Calculated properties

| formula | symmetry | system | experiment | method | remark | result |
|---|---|---|---|---|---|---|
| monoclinic K3GdF6 | P21/c | - | - | LAK | - | enthalpy of formation -3.61 eV per atom |
| cubic CsPbCl3 | - | based on the r²SCAN-rVV10 crystal structure | - | DD-RSH-CAM with spin-orbit coupling | - | calculated smallest direct band-gap energy Eg,dir 2.30 eV |
| paraelectric SbSI | Pnma | - | SbSI (phase not stated): formation enthalpy -25.4 kcal/mol (vapour pressure measurement) | HSE06 hybrid DFT | - | enthalpy of formation -0.33 eV per atom |
| monoclinic NaV2O4 | C2/c | - | - | MS2 | - | spin magnetic moment μS on the vanadium atom 1.07 μB |
| rock salt SrO | Fm-3m | - | highest zone-centre phonon 224 cm⁻¹ | AM05 | without LO-TO splitting | highest phonon wavenumber at q = 0 (without LO–TO splitting) 194 1/cm |
| orthorhombic BaAg2SnS4 | I222 | - | volume 24.78 Å³/atom (diffraction) | LAK | - | cell volume per atom 26.7 Å3/atom |
| cubic CdO | Fm-3m | - | Debye temperature 255 K (NaCl type, 298 K, diffraction, X-ray Debye-Waller factors) | RPBE | - | longitudinal sound velocity 4.67 km s⁻¹; transverse sound velocity 2.31 km s⁻¹; characteristic Debye temperature Θ 320 K |
| CsInTe2 | C2/c | - | - | BEEF-vdW | - | a-axis lattice constant 12.758 Å; b lattice parameter 12.757 Å; lattice parameter c 18.722 Å; angle β between lattice vectors a and c 99.77 degrees |
| cubic SrGeO3 | Pm-3m | - | - | LAK | - | enthalpy of formation -2.41 eV per atom |
| GaN | - | - | C33 393.8 GPa (wurtzite, 0 K, through-thickness acoustic resonance), C44 101 GPa (wurtzite), C66 123 GPa (give or take 10) | OFR2 | - | second-order elastic constant C33 379 GPa; second-order elastic constant C44 90.5 GPa; second-order elastic constant C66 107 GPa |
| ZnTe | - | - | longitudinal speed of sound 3.8 km/s (298 K) | r2SCAN meta-GGA | - | longitudinal sound velocity 3.86 km s⁻¹ |
| orthorhombic Na2ZnSn2S6 | Fdd2 | based on the r²SCAN-rVV10 crystal structure | band gap 2.71 eV (orthorhombic) | DD-RSH-CAM with spin-orbit coupling | - | calculated band-gap energy 3.68 eV |
| A15 Cr3Ir | - | - | - | rVV10 | - | enthalpy of formation -0.04 eV per atom |
| cubic CeRh3 | Pm-3m | - | - | DFT (PBE) | - | enthalpy of formation -0.61 eV per atom |
| cubic LaPdBi | F-43m | - | - | HSEsol | - | second-order elastic constant C33 149 GPa; second-order elastic constant C44 35.0 GPa; second-order elastic constant C66 35.0 GPa |
| tetragonal LaAu2Ge2 | I4/mmm | - | - | revTPSS | - | cell volume per atom 20.4 Å3/atom |
| zinc blende HgSe | F-43m | - | zone-centre TO phonon 121 cm⁻¹ (cubic) | r²SCAN+rVV10 | - | zone-center TO phonon frequency 121 1/cm |
| delta-Y2S3 | P21/m | - | - | rev-vdW-DF2 | - | a-axis lattice constant 10.157 Å; b lattice parameter 4.003 Å; lattice parameter c 17.552 Å; angle β between lattice vectors a and c 98.63 degrees |
| GdFeO3 | Pnma | - | highest zone-centre phonon 640.5 cm⁻¹ (powder, 80 K, Raman) | rev-vdW-DF2 | without LO-TO splitting | highest phonon wavenumber at q = 0 (without LO–TO splitting) 553 1/cm |
| antifluorite Mg2Ge | Fm-3m | r2SCAN-optimized structure | smallest direct gap 1.64 eV (antifluorite, E0 transition at k = 0, tentative assignment, electroreflectance) | evGW0 | - | calculated smallest direct band-gap energy Eg,dir 1.97 eV |
| KV4O10 | Cmcm | - | - | DFT-LDA | - | enthalpy of formation -2.63 eV per atom |
| 1T-VSe2 | - | - | - | rev-vdW-DF2 | without LO-TO splitting | highest phonon wavenumber at q = 0 (without LO–TO splitting) 336 1/cm |
| tetragonal CeCu2Si2 | I4/mmm | - | - | revPBE | in its own antiferromagnetic order | net magnetization 0.00 μB per atom |
| rock salt NaBr | - | - | shear modulus 11.4 GPa, Young's modulus 28 GPa (cubic, polycrystal, 293 K), Poisson's ratio 0.26, C11 39.7 GPa (cubic, single crystal, 300 K), C12 9.7 GPa (rock-salt, single crystal, 293 K) | r²SCAN+D3 | - | rigidity modulus μ of the isotropic aggregate 14.7 GPa; polycrystalline elastic modulus E 36.8 GPa; isotropic transverse contraction ratio 0.249; second-order elastic constant C11 54.0 GPa; second-order elastic constant C12 9.6 GPa; second-order elastic constant C13 9.6 GPa |